| formula | symmetry | case | functional | remark | average volume per atom [Å³ per atom] | lab value |
|---|---|---|---|---|---|---|
| Si2GeSn | P3m1 | +0.8% uniaxial strain along [11-20] | DFT-PBEsol | - | 24.1 | - |
| Ni₂SiGe | No. 123 | - | DFT-PBE | - | 12.3 | - |
| GaYN₂ | No. 123 | - | DFT-PBE | - | 12.9 | - |
| TaTiSi₂ | No. 65 | - | DFT-PBEsol | - | 14.9 | - |
| Au₂Na | No. 227 | [110] axis strained uniaxially by +0.75% | DFT-PBE | - | 20.9 | unstrained Au2Na (Fd-3m): volume 20.16 Å³/atom (diffraction) |
| CuPt-type GaInAs₂ | - | - | DFT-PBEsol | - | 25.5 | - |
| cubic GeTe | No. 225 | - | DFT-PBEsol | - | 25.6 | volume 27.16 Å³/atom (diffraction) |
| InGaPSb | No. 160 | - | PW91 | - | 28.6 | - |
| Ba2FeTaO6 | P4/mmm | -1.2% uniaxial strain along [100] | DFT-PBE | not the ground state | 13.8 | - |
| Ba₃Cd₂As₄ | No. 12 | - | PET-MAD-S 1.6+D3(BJ) (machine-learned potential) | - | 29.3 | volume 29.56 Å³/atom (296 K, diffraction) |
| HfTaC2 | R-3m | - | PET-OMat-S (machine-learned potential) | - | 11.8 | - |
| zinc-blende CdS | - | at a pressure of 3 GPa | DFT-PBE | - | 24.8 | CdS (F-43m) at ambient pressure: volume 24.81 Å³/atom (diffraction) |
| LiGaC | F-43m | - | DFT-PBEsol | doubtful | 10.3 | - |
| Si₄Ge₅C | No. 160 | - | GFN1-xTB (tight binding) | - | 21.3 | - |
| Zn4TeSSe2 | Pm | - | AM05 | - | 23.1 | - |
| Ga₃Al₂Sb₂As₃ | No. 160 | - | DFT-PBE | - | 26.4 | - |
| IrPt₇Si₈ | No. 6 | -1.5% (100) biaxial strain | DFT-PBE | - | 15.0 | - |
| Li2CdSnS4 | Pmn21 | +1.5% biaxial strain in the (010) plane | SevenNet-0 (machine-learned potential) | - | 23.9 | unstrained Li2CdSnS4 (Pmn21): volume 22.48 Å³/atom (296 K, diffraction) |
| Sr₂Mn₂VF₁₂ | No. 2 | - | PBE+U | - | 15.3 | - |
| Mg₃Al₂N₄ | No. 15 | [100] axis strained uniaxially by +2.4% | DFT-PBEsol | - | 10.9 | - |
| BaCrO₂ | No. 123 | -3% (001) biaxial strain | DFT-PBE | - | 15.2 | - |
| Hg₂AsI | No. 160 | +1.6% (0001) biaxial strain | DFT-PBEsol | - | 34.2 | - |
| Al₄PAs₃ | No. 38 | +0.75% (001) biaxial strain | GFN1-xTB (tight binding) | - | 21.7 | - |
| wurtzite CdTe | No. 186 | - | Stillinger-Weber (force field) | - | 34.0 | CdTe (F-43m): volume 34.01 Å³/atom (diffraction) |